{"compound": "tungsten difluoride dioxide (WO2F2)", "space_group": "Cmcm, #63", "method": "r2SCAN+rVV10//rev-vdW-DF2", "remark": "not checked against measurements; has imaginary modes", "enthalpy of formation (from solid W and O₂ gas and F₂ gas) [eV atom⁻¹]": -2.64}
{"compound": "molybdenum triiodide (MoI3)", "space_group": "P6_3/mcm, #193", "method": "RPBE//rev-vdW-DF2", "remark": "not checked against measurements; has imaginary modes; open d shells are described poorly without a U", "enthalpy of formation (from solid Mo and I₂ gas) [eV atom⁻¹]": -0.23}
{"compound": "B31 rhodium silicide", "method": "rev-vdW-DF2", "enthalpy of formation [eV atom⁻¹]": -0.78, "expt.": "RhSi (P213): formation enthalpy -122.17 kJ/mol"}
{"compound": "molybdenum(II) bromide (MoBr2)", "space_group": "Cmce, #64", "method": "rev-vdW-DF2", "remark": "not checked against measurements", "enthalpy of formation (from solid Mo and Br₂ gas) [eV atom⁻¹]": -0.87}
{"compound": "molybdenum(VI) dichloride dioxide (MoO2Cl2)", "space_group": "Cc, #9", "method": "r2SCAN+rVV10//rev-vdW-DF2", "remark": "not checked against measurements; has imaginary modes", "enthalpy of formation (from solid Mo and O₂ gas and Cl₂ gas) [eV atom⁻¹]": -1.66}
{"compound": "scandium trialuminide (Al3Sc)", "space_group": "Pm-3m, #221", "method": "r2SCAN+rVV10 on rescaled r2SCAN geometries", "enthalpy of formation [eV atom⁻¹]": -0.49, "expt.": "formation enthalpy -174 kJ/mol (L12 ordered cubic, 300 K)"}
{"compound": "Co2Al9", "space_group": "P21/c", "method": "optB88-vdW//rev-vdW-DF2", "enthalpy of formation [eV atom⁻¹]": -0.35, "expt.": "formation enthalpy -79.2 kcal/mol, or -0.312 eV/atom (298 K)"}
{"compound": "D011 nickel trialuminide", "method": "RPBE//rev-vdW-DF2", "enthalpy of formation [eV atom⁻¹]": -0.40, "expt.": "formation enthalpy -36 kcal/mol (orthorhombic, 298 K)"}
{"compound": "Ta5N6", "space_group": "P63/mcm", "method": "rev-vdW-DF2", "remark": "not checked against measurements", "enthalpy of formation [eV atom⁻¹]": -1.27}
{"compound": "hafnium diboride (HfB2)", "space_group": "P6/mmm, #191", "method": "RPBE on r2SCAN geometries", "enthalpy of formation [eV atom⁻¹]": -0.98, "expt.": "formation enthalpy -329 kJ/mol (298 K)"}
{"compound": "Ti3O", "space_group": "P-31c, #163", "method": "RPBE//rev-vdW-DF2", "remark": "not checked against measurements", "enthalpy of formation [eV atom⁻¹]": -1.29}
{"compound": "MoO2I2", "space_group": "C2/c, #15", "method": "r2SCAN+rVV10//rev-vdW-DF2", "remark": "not checked against measurements; has imaginary modes", "enthalpy of formation (from solid Mo and O₂ gas and I₂ gas) [eV atom⁻¹]": -1.40}
{"compound": "Mo5Al22", "space_group": "Fdd2, #43", "method": "optB88-vdW//rev-vdW-DF2", "enthalpy of formation [eV atom⁻¹]": -0.25}
{"compound": "hafnium dodecaboride (HfB12)", "space_group": "Fm-3m, #225", "method": "rev-vdW-DF2", "remark": "not checked against measurements", "enthalpy of formation [eV atom⁻¹]": -0.20}
{"compound": "heptascandium decachloride (Sc7Cl10)", "space_group": "C2/m, #12", "method": "r2SCAN+rVV10//rev-vdW-DF2", "remark": "not checked against measurements; has imaginary modes; open d shells are described poorly without a U; counts from a magnetic state of an element, which rev-vdW-DF2 finds nonmagnetic", "enthalpy of formation [eV atom⁻¹]": -2.04}
{"compound": "beta1-divanadium hydride", "method": "r2SCAN+rVV10//rev-vdW-DF2", "remark": "not checked against measurements", "enthalpy of formation [eV atom⁻¹]": -0.19}
{"compound": "palladium bromide (PdBr2)", "space_group": "C2/c, #15", "method": "rev-vdW-DF2", "remark": "not checked against measurements; counts from a falsely ferromagnetic state of an element; has imaginary modes", "enthalpy of formation (from solid Pd and Br₂ gas) [eV atom⁻¹]": -0.50}
{"compound": "Pd15P2", "space_group": "R-3, #148", "method": "optB88-vdW//rev-vdW-DF2", "remark": "not checked against measurements; counts from a falsely ferromagnetic state of an element", "enthalpy of formation (from solid Pd and black phosphorus) [eV atom⁻¹]": -0.23}
{"compound": "titanium trifluoride (TiF3)", "space_group": "Pm-3m, #221", "method": "optB88-vdW//rev-vdW-DF2", "remark": "not checked against measurements; open d shells are described poorly without a U", "enthalpy of formation [eV atom⁻¹]": -3.52, "expt.": "TiF3 (R-3c): formation enthalpy -343.1 kcal/mol (298 K)"}
{"compound": "scandium dodecaboride (ScB12)", "space_group": "Fm-3m, #225", "method": "r2SCAN+rVV10//rev-vdW-DF2", "remark": "not checked against measurements; counts from a magnetic state of an element, which rev-vdW-DF2 finds nonmagnetic", "enthalpy of formation [eV atom⁻¹]": -0.23}
{"compound": "trinickel silicide (Ni3Si)", "space_group": "Pm-3m, #221", "method": "RPBE//rev-vdW-DF2", "enthalpy of formation [eV atom⁻¹]": -0.43, "expt.": "formation enthalpy -148.5 kJ/mol (L12)"}
{"compound": "Cu4Al", "space_group": "P2_13, #198", "method": "r2SCAN+rVV10//rev-vdW-DF2", "enthalpy of formation [eV atom⁻¹]": -0.12}
{"compound": "V2C", "space_group": "Pbcn", "method": "rev-vdW-DF2", "remark": "not checked against measurements", "enthalpy of formation [eV atom⁻¹]": -0.52, "expt.": "V2C (phase not stated): formation enthalpy -147.28 kJ/mol (298 K)"}
{"compound": "tungsten oxytetrafluoride (WOF4)", "space_group": "I4, #79", "method": "r2SCAN+rVV10//rev-vdW-DF2", "remark": "not checked against measurements; has imaginary modes", "enthalpy of formation (from solid W and O₂ gas and F₂ gas) [eV atom⁻¹]": -2.81}